{"formula": "titanite-type CaGe2O5", "sg": "C2/c", "xc": "HSE06 hybrid DFT", "calculated max. energy gap near E_F [eV]": 4.609, "calculated E_gap (HOMO-LUMO) [eV]": 4.609}
{"formula": "GeTiTe3", "case": "2D sheet", "xc": "r2SCAN meta-GGA", "remark": "doubtful: a missing or small moment may come from starting with too little spin, or none", "vacuum work function [eV]": 4.52}
{"formula": "WMg3N4", "sg": "Pmn2_1", "case": "tantalum replacing tungsten, 1 of 4 replaced", "xc": "HSE06 hybrid DFT", "calculated max. energy gap near E_F [eV]": 4.030, "calculated E_gap (HOMO-LUMO) [eV]": 0.456, "total spin moment per cell [μ_B]": 1, "largest atomic spin magnetic moment [μ_B]": 0.234}
{"formula": "(110)-oriented Zn3La2Ba surface", "sg": "P4/mmm", "case": "t_film = 5.3 Å", "xc": "r2SCAN+SOC", "remark": "doubtful", "D(E) averaged from about 0.2 eV below to about 0.2 eV above E_F [states/eV per atom]": 1.117}
{"formula": "In3NiPt2La3", "sg": "P31m", "case": "neutral nickel-on-platinum antisite defect, 27-atom simulation cell", "xc": "r2SCAN meta-GGA", "mean radial shift ⟨Δr⟩ of the defect's first neighbours (negative if inward) [Å]": -0.027, "largest atomic shift in the host crystal [Å]": 0.057}
{"formula": "Ag3CuAl3", "sg": "I4mm", "xc": "vdW-DF-cx", "D(E) averaged from about 0.2 eV below to about 0.2 eV above E_F [states/eV per atom]": 0.281}
{"formula": "Bi2Sb4S3Te6", "sg": "Cm", "case": "2D sheet, thickness of 2 layers", "xc": "rVV10", "remark": "doubtful", "E_vac − E_VBM [eV]": 5.26}
{"formula": "(110)-oriented AlNiCoNb surface", "sg": "F-43m", "case": "t_film = 6.3 Å", "xc": "HSE06 hybrid DFT", "remark": "doubtful: it includes the strain energy of another functional's geometry", "E_surf [J/m^2]": 2.28}
{"formula": "VTa2TiSi8", "sg": "C2", "case": "neutral vacancy on the silicon sublattice (next to 4 Si, 2 Ta, 1 Ti and 1 V), 36-atom simulation cell, with respect to the elemental phases", "xc": "PET-MAD-S 1.6 (machine-learned potential)", "formation energy E_f [eV]": 0.59}
{"formula": "Sc3In3Al2N8", "sg": "P3m1", "case": "neutral Al interstitial, 32-atom cell, from the pure elements", "xc": "r2SCAN+rVV10", "formation energy E_f [eV]": 4.32}
{"formula": "Mo5Nb4", "sg": "I4/mmm", "xc": "DFT (PBEsol)", "calculated band gap E_g [eV]": 0.00}
{"formula": "WB4", "sg": "P63/mmc", "case": "(10-10) surface, 5.1 Å film", "xc": "r2SCAN meta-GGA", "D(E) averaged from about 0.2 eV below to about 0.2 eV above E_F [states/eV per atom]": 0.277}
{"formula": "Pb2Ag5O6", "sg": "P-31m", "xc": "TPSS", "D(E) averaged from about 0.4 eV below to about 0.4 eV above E_F [states/eV per atom]": 0.108}
{"formula": "Ti2NbTe6", "sg": "C2/m", "case": "2D sheet, thickness of 2 layers", "xc": "r2SCAN+D3(BJ)", "avg. NN distance r_NN [Å]": 2.767, "out-of-plane distance between the outermost atoms [Å]": 10.49, "average interlayer distance d [Å]": 6.934}
{"formula": "BaCrO4", "sg": "Pnma", "case": "(100) surface, 4.5 Å film", "xc": "HSE06 hybrid DFT", "calculated smallest valence-to-conduction band gap at the same k-point [eV]": 4.645, "observed": "bulk BaCrO4 (Pnma): band gap = 2.63 eV (powder, UV-visible diffuse reflectance)"}
{"formula": "Sn2Ir2Mg", "sg": "Pmmn", "xc": "HSE06 hybrid DFT", "D(E) averaged from about 0.4 eV below to about 0.4 eV above E_F [states/eV per atom]": 0.326}
{"formula": "NiO2", "sg": "P63mc", "case": "sheet, 4 layers", "xc": "rVV10", "electron effective mass m* [m_0]": 0.82}
{"formula": "RuNa5O4", "sg": "C2/m", "xc": "HSE06 hybrid DFT", "calculated band gap E_g [eV]": 2.98}
{"formula": "Zn2HgCdTe4", "sg": "Pmm2", "xc": "rev-vdW-DF2", "calculated max. energy gap near E_F [eV]": 0.307, "calculated E_gap (HOMO-LUMO) [eV]": 0.307}
{"formula": "(11-20)-oriented Au4SrBa surface", "sg": "P6/mmm", "case": "t_film = 7.1 Å", "xc": "r2SCAN meta-GGA", "avg. NN distance r_NN [Å]": 2.931, "z_max − z_min of the slab's atomic positions [Å]": 4.714, "shortest interatomic distance [Å]": 2.748}
{"formula": "Mg7Sb", "sg": "Fm-3m", "case": "Mn substituting for Mg (next to 12 Mg), 1 in 28", "xc": "HSE06 hybrid DFT", "D(E) averaged from about 0.4 eV below to about 0.4 eV above E_F [states/eV per atom]": 0.313, "degree of spin polarisation around E_F [%]": -5.21, "total spin moment per cell [μ_B]": 4.233, "largest atomic spin magnetic moment [μ_B]": 4.390}
{"formula": "Ca4SbTe2Br", "sg": "Cccm", "xc": "r2SCAN meta-GGA", "electron effective mass m* [m_0]": 0.36}
{"formula": "NiCo3Ti2", "sg": "R-3m", "case": "molybdenum replacing titanium, 1 of 8 replaced", "xc": "HSE06 hybrid DFT", "remark": "doubtful: the cells may be in different spin or electronic states, so their differences needn't come from the stated change", "D(E) averaged from about 0.4 eV below to about 0.4 eV above E_F [states/eV per atom]": 0.504}
{"formula": "GeBi3O7", "sg": "C222_1", "xc": "MVS", "D(E) averaged from about 0.4 eV below to about 0.4 eV above E_F [states/eV per atom]": 0.262}